Crystal & Space group & Theory & V/N [A^3/atom] & lab value \\
\hline
monoclinic Ge1 S1 Se1 Sr1 & P2$_1$ & r²SCAN+rVV10 & 25 & - \\
corundum-type Ti$_2$O$_3$ & R$\bar{3}$c & r²SCAN+rVV10 & 10 & volume = 10.53 Å³/atom (diffraction) \\
LiAgMgS2 & P3m1 & r²SCAN & 19 & - \\
rhombohedral Cu1 Li6 Si2 & R$\bar{3}$m & r²SCAN & 16 & - \\
K5Te3 & I4/m & r²SCAN+rVV10 & 37 & volume = 37.56 Å³/atom (diffraction) \\
orthorhombic Ge1 In5 Y2 & Pmmm & r²SCAN & 24 & - \\
tetragonal B2 C1 Rh2 Yb1 & I4/mmm & r²SCAN & 12 & - \\
orthorhombic Ir1 Lu2 Pd1 & Pmc2$_1$ & r²SCAN & 20 & - \\